Within DFT (PBEsol), Ti substituting for Hf in a sheet of HfZrS2Te2 (1 in 6) is found to have a work function of 5.0 eV.
Within rVV10, a substitutional nickel impurity at the titanium site in TiBr$_2$I (Cmcm) (sublattice concentration 1/8) is found to have a substitutional energy of 2.5 eV.
Sr$_6$AlGaO$_2$ (Fm$\bar{3}$m) was studied in OFR2 (remark: doubtful: the cell and its end members may not have kept one structure), where its energy relative to the composition-weighted average of Sr$_3$GaO and Sr$_3$AlO in their Pm$\bar{3}$m forms equals 0.797 meV/atom.
A neutral missing sulfur atom (site 6 of 6) in Li$_2$In$_2$SiS$_6$ (Cc) (44-atom cell, chemical potentials of the pure elements) was studied in DFT (PBEsol), where its ΔE$_f$ equals 2.1 eV.
Mo$_4$Pd$_7$Pt (C2) was studied in SevenNet-0 (machine-learned potential), where its formation energy per atom equals -0.2 eV per atom.
SrPt$_2$InSb (P2$_1$/m) was studied in rev-vdW-DF2 (remark: doubtful: it includes the strain energy of another functional's geometry), where its formation energy per atom equals -0.7 eV per atom.
SrCa$_2$Te$_3$ (Immm) was studied in optB88-vdW (remark: doubtful: it includes the strain energy of another functional's geometry), where its formation energy per atom equals -1.8 eV per atom.
Within hybrid DFT (HSE06), Ca2Ag3AuGe2S4Se4 (P2) is found to have a mean atomic volume of 25 Å³ per atom.
Within r²SCAN+SOC, a substitutional zinc impurity at the gallium site in LaCu$_2$GaGe (I4mm) (sublattice concentration 1/5) is found to have a near-Fermi-level density of states (DOS, window half-width ≈ 0.4 eV) of 0.385 states/eV per atom.
A two-dimensional crystal of Zr$_4$SnSe$_{10}$ (C2/m) (2-layer slab) was studied in r²SCAN+D3(BJ), where its calculated E$_{gap}$ equals 0.6 eV.
A (001) film of RbTiSe2 (about 8 Å thick (on the ordered crystal's own axes), with S for the outermost Se) was studied in DFT-LDA, where its magnetic moment per atom equals 0.2 μ_B/atom.
The (110) face of Sc$_3$AgIn$_2$ (P4/mmm) (thickness t = 9.5 Å) was studied in DFT (PBEsol), where its surface energy per unit area equals 1.2 J/m².
Within HSEsol, a neutral missing arsenic atom (6-fold site) in CaRh$_6$As$_4$ (P$\bar{6}$m2) (33 atoms/cell) is found to have a near-Fermi-level density of states (DOS, window half-width ≈ 0.4 eV) of 0.322 states/eV per atom.
Within hybrid DFT (HSE06), the (100) face of MnAu$_3$ (I4/mmm) (thickness t = 8.0 Å) is found to have a magnetic moment per atom of 1.2 μ_B/atom.
The (010) face of BaSr$_2$RhO$_5$ (Immm) (thickness t = 5.9 Å) was studied in rVV10+SOC, where its near-Fermi-level density of states (DOS, window half-width ≈ 0.2 eV) equals 0.442 states/eV per atom, its largest atomic spin magnetic moment equals 0.472 Bohr magnetons and its magnitude of the largest atomic orbital magnetic moment equals 0.035 Bohr magnetons.
A substitutional tantalum impurity at the yttrium site (next to 3 N) in Y$_8$CN$_3$ (R$\bar{3}$m) (sublattice concentration 1/32) was studied in DFT (r2SCAN), where its substitutional energy equals 1.8 eV.
Within DFT (r2SCAN), a slab model of the (100) surface of MgLaY (roughly 8 Å in thickness, outermost Mg sites occupied by In) is found to have a near-Fermi-level density of states (DOS, window half-width ≈ 0.2 eV) of 1.548 states/eV per atom.
BaSr$_3$Cu$_2$As$_2$O$_2$ (Pm) was studied in r²SCAN+rVV10, where its mean atomic volume equals 22 Å³ per atom.
Within hybrid DFT (HSE06), Sc$_4$Pd$_5$Ag (P4/mmm) is found to have a near-Fermi-level density of states (DOS, window half-width ≈ 0.2 eV) of 0.445 states/eV per atom.
The (100) face of V$_2$GeO$_6$ (C2/m) (thickness t = 20.6 Å) was studied in vdW-DF2, where its near-Fermi-level density of states (DOS, window half-width ≈ 0.2 eV) equals 0.364 states/eV per atom, its degree of spin polarisation around E$_F$ equals 97.18 % and its largest atomic spin magnetic moment equals 1.134 Bohr magnetons.
Neutral antisite zinc on the silver sublattice in Zr$_4$AgZn (P4/mmm) (24-atom cell, chemical potentials of the pure elements) was studied in DFT (PBEsol), where its ΔE$_f$ equals 0.0 eV.
Within DFT (r2SCAN), a neutral missing lanthanum atom (14-fold site) in La$_3$GeN (C2/m) (30 atoms/cell) is found to have a mean outward displacement of first-shell atoms from the defect site of 0.098 Å and a largest atomic shift in the host crystal of 0.549 Å.
Within HISS, the (110) face of Mg$_4$Sc$_5$Al (P4/mmm) (thickness t = 7.4 Å) is found to have a calculated E$_{gap}$ of 0.0 eV.
The (11$\bar{2}$0) face of Si$_4$CGe$_3$ (P3m1) (thickness t = 5.5 Å) was studied in r²SCAN+rVV10, where its work function equals 5.0 eV.
A substitutional gold impurity at the arsenic site in Cu$_3$AsS$_4$ (P$\bar{4}$3m) (sublattice concentration 1/4) was studied in vdW-DF-C09, where its near-Fermi-level density of states (DOS, window half-width ≈ 0.4 eV) equals 0.515 states/eV per atom.
A substitutional tungsten impurity at the tin site (5-fold site) in ZrSnS$_3$Se (P1) (sublattice concentration 1/4) was studied in r²SCAN+rVV10, where its near-Fermi-level density of states (DOS, window half-width ≈ 0.4 eV) equals 0.161 states/eV per atom.
Within hybrid DFT (HSE06), Mg$_2$Cd$_3$Zn$_3$O$_8$ (Pm) is found to have a lattice parameter along the a axis of 5.451 Å, a cell parameter along the b axis of 3.362 Å and a c of 11.74 Å.
A neutral missing oxygen atom in Sr$_2$MoAlO$_6$ (Fm$\bar{3}$m) (40-atom cell, chemical potentials of the pure elements) was studied in DFT-LDA (remark: doubtful: it includes the strain energy of another functional's geometry), where its ΔE$_f$ equals 6.5 eV.
When undoped Zn2BiVO6 (P-1) is measured, the band gap is 2.4 eV (powder, diffuse reflectance). A substitutional germanium impurity at the bismuth site in Zn$_2$BiVO$_6$ (P$\bar{1}$) (sublattice concentration 1/4) was studied in vdW-DF-cx (remark: doubtful), where its calculated maximum bandgap in the neighbourhood of the Fermi energy equals 1.321 eV.
The (100) face of Pd$_3$S (Cmcm) (thickness t = 14.6 Å) was studied in DFT (r2SCAN), where its work function equals 4.2 eV.
Rh2Ni3 (R-3m) was studied in hybrid DFT (HSE06), where its calculated E$_{gap}$ equals 0.0 eV.
Within r²SCAN+SOC, the (110) surface of AuCu2 (I4/mmm) (10.8 Å film) is found to have a near-Fermi-level density of states (DOS, window half-width ≈ 0.2 eV) of 0.326 states/eV per atom.